DFT results

When FeMnSe₃ [P2₁/m] is calculated with DFT-HSE06, the calculated band gap Eg is 0.00 eV.
When LiCuZnHfS4 [P222] (+2% uniaxial strain along [010]) is calculated with DFT (LDA), the calculated band gap Eg is 1.24 eV.
When Nb₂Co₃Si [P6₃/mmc] is calculated with DFT-HSE06, the calculated band gap Eg is 0.00 eV.
When ordered Rb₁.₅KLi₀.₅As [R3̄m] is calculated with DD-RSH-CAM, the calculated band gap Eg is 1.46 eV.
When Ru₉O₁₀ [P1̄] is calculated with DFT-HSE06, the calculated band gap Eg is 0.00 eV.
When CaCrF₆ [Fm3̄m] (same cell size and shape as CaTiF₆) is calculated with vdW-DF-C09, the calculated band gap Eg is 0.00 eV.
Experiment gives unstrained Sb2S3 (orthorhombic, Pnma) a band gap of 1.72 eV (298 K, direct). When stibnite Sb2S3 [Pnma] (+1.5% biaxial strain in the (100) plane) is calculated with mBEEF, the calculated band gap Eg is 1.51 eV.
We ran HSEsol on MnAu8Cu2 [C2/m] (+1.5% biaxial strain in the (100) plane) and found that its calculated band gap Eg is 0.00 eV.
When Zr₂TiPd₂Ni₂As₄ [Pm] ((001)-plane biaxial strain: -3%) is calculated with DFT (LDA), the calculated band gap Eg is 0.00 eV.
We ran GW (G0W0@HSE06) on Sb₄O₂S₂TeSe [P1̄] (P1̄ chemical order, 67% hetero-pairs) and found that its calculated band gap Eg is 1.40 eV.
We ran GW (G0W0@HSE06) on Cs2BaSrTe2F2 [P4mm] (at 1.5 GPa) and found that its calculated band gap Eg is 2.67 eV.
We ran DFT-HSE06 on Pd₃Ga [Pm3̄m] and found that its calculated band gap Eg is 0.00 eV.
When Zr3TaAu8 [Immm] is calculated with HISS, the calculated band gap Eg is 0.00 eV.
We ran vdW-DF on C₈H₁₀N₁₄O₄ [P1̄] ((001)-plane biaxial strain: -1%) and found that its calculated band gap Eg is 2.09 eV.
We ran GW (G0W0@PBE) on arsenic trichloride [R3̄] (external pressure of 6 GPa) and found that its calculated band gap Eg is 4.80 eV.
When MgMnZn2N [P4/mmm] is calculated with DFT-PBEsol (remark: not the ground state), the calculated band gap Eg is 0.00 eV.
We ran HSE06+D3 on CI₃F₃Si [C2/m] (external pressure of 3 GPa) and found that its calculated band gap Eg is 3.59 eV.
When NaBiS2 (alloy, Fm-3m) is measured, the band gap is 1.4 eV (nanostructure, optical absorption). We ran HSE06@PBE on sodium bismuth sulfide [I4₁/amd] (-0.5% strain applied along the [110] axis) and found that its calculated band gap Eg is 1.19 eV.
We ran DFT-HSE06 on CuTi₂Sb₃ [P4̄m2] and found that its calculated band gap Eg is 0.00 eV.
When C8H6N2S6 [P21/c] (at 1 GPa) is calculated with HSE06+D3, the calculated band gap Eg is 1.07 eV.
We ran WC on Zn₂La [Fd3̄m] and found that its calculated band gap Eg is 0.00 eV.
We ran DFT (LDA) on Sr₂FeZnO₆ [Fm3̄m] (external pressure of 3 GPa) and found that its calculated band gap Eg is 0.00 eV.
We ran rev-vdW-DF2 on boron monoselenide [P6₃/mmc] and found that its calculated band gap Eg is 0.00 eV.
We ran AM05 on MnFe₂Ni [P4/mmm] ((001)-plane biaxial strain: +1.6%) (remark: doubtful) and found that its calculated band gap Eg is 0.00 eV.